First-principles data

1. rhombohedral Ni3In2S2 (space group R-3m): PBEsol density of states within about 0.2 eV of the Fermi energy 0.468 states/eV per atom
2. tetragonal Ta2RuAl (space group I4/mmm), on the lattice of Ta2RuCu: PBEsol density of states within about 0.2 eV of the Fermi energy 0.933 states/eV per atom, mean magnitude of the group velocity on the Fermi surface 4.236 10⁵ m/s, unscreened plasma energy averaged over polarisation directions 6.238 eV, ħω_p,ab 5.681 eV, c-axis Drude plasma frequency 7.225 eV, bulk resistivity × MFP, directional mean 6.738 10⁻¹⁶ Ω m²
3. cubic BaZn (space group Pm-3m): PBE density of states within about 0.2 eV of the Fermi energy 0.764 states/eV per atom, mean magnitude of the group velocity on the Fermi surface 6.128 10⁵ m/s
4. trigonal NiCuAl (space group P3m1): r²SCAN density of states within about 0.2 eV of the Fermi energy 0.511 states/eV per atom, mean magnitude of the group velocity on the Fermi surface 5.190 10⁵ m/s, Hill shear modulus 59.91 GPa, Hill-averaged Young's modulus 158.9 GPa, single-crystal elastic constant C11 239.1 GPa, single-crystal elastic constant C12 108.0 GPa
5. hexagonal zirconium diphosphide (space group P6/mmm): r²SCAN density of states within about 0.2 eV of the Fermi energy 0.547 states/eV per atom, mean magnitude of the group velocity on the Fermi surface 7.764 10⁵ m/s, unscreened plasma energy averaged over polarisation directions 8.121 eV, ħω_p,ab 8.890 eV, c-axis Drude plasma frequency 6.307 eV, bulk resistivity × MFP, directional mean 7.110 10⁻¹⁶ Ω m²
6. α-Zr (space group P63/mmc), +1.2% uniaxial strain along [11-20]: r²SCAN density of states within about 0.2 eV of the Fermi energy 0.847 states/eV per atom, unscreened plasma energy averaged over polarisation directions 4.049 eV, bulk resistivity × MFP, directional mean 14.49 10⁻¹⁶ Ω m², strain energy per atom 1.066 meV atom⁻¹, applied uniaxial stress (σ > 0 for tension) 1.205 GPa
7. CsCl-type MgPd: PBE density of states within about 0.2 eV of the Fermi energy 0.458 states/eV per atom, mean magnitude of the group velocity on the Fermi surface 7.900 10⁵ m/s, unscreened plasma energy averaged over polarisation directions 7.603 eV, bulk resistivity × MFP, directional mean 8.043 10⁻¹⁶ Ω m²
8. MoWC2 (space group R-3m): PBEsol density of states within about 0.2 eV of the Fermi energy 0.557 states/eV per atom, mean magnitude of the group velocity on the Fermi surface 6.387 10⁵ m/s
9. Hf2ZrTaN4 (space group I-4m2): RPBE density of states within about 0.2 eV of the Fermi energy 0.369 states/eV per atom
10. tetragonal indium (space group I4/mmm): PW91 density of states within about 0.2 eV of the Fermi energy 0.441 states/eV per atom, mean magnitude of the group velocity on the Fermi surface 15.34 10⁵ m/s
11. antiperovskite Ti3InC: r²SCAN density of states within about 0.2 eV of the Fermi energy 0.632 states/eV per atom
12. hexagonal LiPt (space group P-6m2): r²SCAN density of states within about 0.2 eV of the Fermi energy 0.278 states/eV per atom, mean magnitude of the group velocity on the Fermi surface 9.118 10⁵ m/s
13. hexagonal ReC2 (space group P63/mmc): vdW-DF-C09 density of states within about 0.2 eV of the Fermi energy 0.383 states/eV per atom
14. tetragonal HfZrTiN3 (space group I4mm): r²SCAN density of states within about 0.2 eV of the Fermi energy 0.334 states/eV per atom, unscreened plasma energy averaged over polarisation directions 6.790 eV, ħω_p,ab 7.834 eV, c-axis Drude plasma frequency 3.942 eV, bulk resistivity × MFP, directional mean 8.324 10⁻¹⁶ Ω m², ab-plane ρ × λ 6.500 10⁻¹⁶ Ω m²
15. trigonal TiNbN2 (space group P-3m1): AM05 density of states within about 0.2 eV of the Fermi energy 0.371 states/eV per atom
16. cubic Mg2Cd (space group Fm-3m): PBEsol density of states within about 0.2 eV of the Fermi energy 0.489 states/eV per atom, mean magnitude of the group velocity on the Fermi surface 9.425 10⁵ m/s, unscreened plasma energy averaged over polarisation directions 7.168 eV, bulk resistivity × MFP, directional mean 9.977 10⁻¹⁶ Ω m²
17. α-titanium, +3% biaxial strain in the (0001) plane: r²SCAN density of states within about 0.2 eV of the Fermi energy 0.927 states/eV per atom, mean magnitude of the group velocity on the Fermi surface 3.123 10⁵ m/s, unscreened plasma energy averaged over polarisation directions 3.999 eV, ħω_p,ab 4.078 eV, c-axis Drude plasma frequency 3.837 eV, bulk resistivity × MFP, directional mean 11.78 10⁻¹⁶ Ω m²; vs experimental value: unstrained Ti (P63/mmc): plasma energy = 2.52 eV (Drude fit by eye to infrared optical constants)
18. tetragonal TiWN (space group I41md): PW91 density of states within about 0.2 eV of the Fermi energy 0.567 states/eV per atom
19. body-centered cubic molybdenum, +2.25% shear strain between [110] and [001]: PBE density of states within about 0.2 eV of the Fermi energy 0.633 states/eV per atom, mean magnitude of the group velocity on the Fermi surface 7.816 10⁵ m/s, unscreened plasma energy averaged over polarisation directions 8.586 eV, bulk resistivity × MFP, directional mean 6.019 10⁻¹⁶ Ω m², strain energy per atom 2.695 meV atom⁻¹, shear stress τ 2.450 GPa; vs experimental value: Mo (Im-3m): product of resistivity and mean free path = 6.2 10⁻¹⁶ Ω m² (film, 295 K, by Fuchs' model, Fuchs-Sondheimer fit of resistivity against thickness); unstrained Mo (Im-3m): plasma energy = 7.5 eV
20. L12 Pt3In (space group Pm-3m), -0.5% biaxial strain in the (001) plane: vdW-DF-C09 density of states within about 0.2 eV of the Fermi energy 0.749 states/eV per atom, mean magnitude of the group velocity on the Fermi surface 3.964 10⁵ m/s, strain energy per atom 0.620 meV atom⁻¹, direction-averaged in-plane stress σ_ip (positive for tension) -1.297 GPa
21. phi-AgIn2 (space group I4/mcm), at 4 GPa: PBE density of states within about 0.2 eV of the Fermi energy 0.391 states/eV per atom
22. infinite-layer CaCuO2: revPBE density of states within about 0.2 eV of the Fermi energy 0.185 states/eV per atom, mean magnitude of the group velocity on the Fermi surface 6.485 10⁵ m/s
23. face-centered cubic silver, at 9 GPa: r²SCAN density of states within about 0.2 eV of the Fermi energy 0.246 states/eV per atom, mean magnitude of the group velocity on the Fermi surface 15.02 10⁵ m/s
24. alpha-molybdenum diboride (space group P6/mmm), on the lattice of NbB2: rev-vdW-DF2 density of states within about 0.2 eV of the Fermi energy 0.539 states/eV per atom, mean magnitude of the group velocity on the Fermi surface 6.049 10⁵ m/s, Hill shear modulus 128.7 GPa, Hill-averaged Young's modulus 327.9 GPa, single-crystal elastic constant C11 472.0 GPa, single-crystal elastic constant C12 99.52 GPa; vs experimental value: unstrained MoB2 (phase not stated): Young's modulus = 569 GPa
25. hexagonal platinum monogermanide (space group P63/mmc): PBEsol density of states within about 0.2 eV of the Fermi energy 0.437 states/eV per atom, mean magnitude of the group velocity on the Fermi surface 7.828 10⁵ m/s, unscreened plasma energy averaged over polarisation directions 7.420 eV, ħω_p,ab 7.843 eV, c-axis Drude plasma frequency 6.492 eV, bulk resistivity × MFP, directional mean 8.359 10⁻¹⁶ Ω m²
26. AgCuAl (space group F-43m): PBEsol density of states within about 0.2 eV of the Fermi energy 0.381 states/eV per atom, mean magnitude of the group velocity on the Fermi surface 11.46 10⁵ m/s, Hill shear modulus 9.11 GPa, Hill-averaged Young's modulus 26.52 GPa, single-crystal elastic constant C11 116.5 GPa, single-crystal elastic constant C12 93.18 GPa
27. hexagonal SrCdSi (space group P-6m2): PBEsol density of states within about 0.2 eV of the Fermi energy 0.427 states/eV per atom, mean magnitude of the group velocity on the Fermi surface 4.334 10⁵ m/s, Hill shear modulus 30.10 GPa, Hill-averaged Young's modulus 74.61 GPa, single-crystal elastic constant C11 113.1 GPa, single-crystal elastic constant C12 39.19 GPa
28. tetragonal RhCuAl4 (space group I422): r²SCAN (remark: doubtful) density of states within about 0.2 eV of the Fermi energy 0.331 states/eV per atom
29. tetragonal Co2ZrSi2 (space group I4/mmm), at 5 GPa: PBEsol density of states within about 0.2 eV of the Fermi energy 0.491 states/eV per atom, Hill shear modulus 126.2 GPa, Hill-averaged Young's modulus 318.2 GPa, single-crystal elastic constant C11 357.4 GPa, single-crystal elastic constant C12 152.9 GPa, single-crystal elastic constant C13 149.1 GPa
30. LuNiC2 (space group Amm2): PBEsol density of states within about 0.2 eV of the Fermi energy 0.269 states/eV per atom, mean magnitude of the group velocity on the Fermi surface 3.934 10⁵ m/s, unscreened plasma energy averaged over polarisation directions 3.300 eV, bulk resistivity × MFP, directional mean 20.56 10⁻¹⁶ Ω m²
31. tetragonal TiWPtCu (space group P4mm): PBEsol density of states within about 0.2 eV of the Fermi energy 1.007 states/eV per atom, mean magnitude of the group velocity on the Fermi surface 2.171 10⁵ m/s, unscreened plasma energy averaged over polarisation directions 3.479 eV, ħω_p,ab 3.768 eV, c-axis Drude plasma frequency 2.814 eV, bulk resistivity × MFP, directional mean 10.29 10⁻¹⁶ Ω m²
32. cubic PtCu3 (space group Pm-3m), at 3 GPa: PBEsol (remark: doubtful) density of states within about 0.2 eV of the Fermi energy 0.475 states/eV per atom, mean magnitude of the group velocity on the Fermi surface 5.087 10⁵ m/s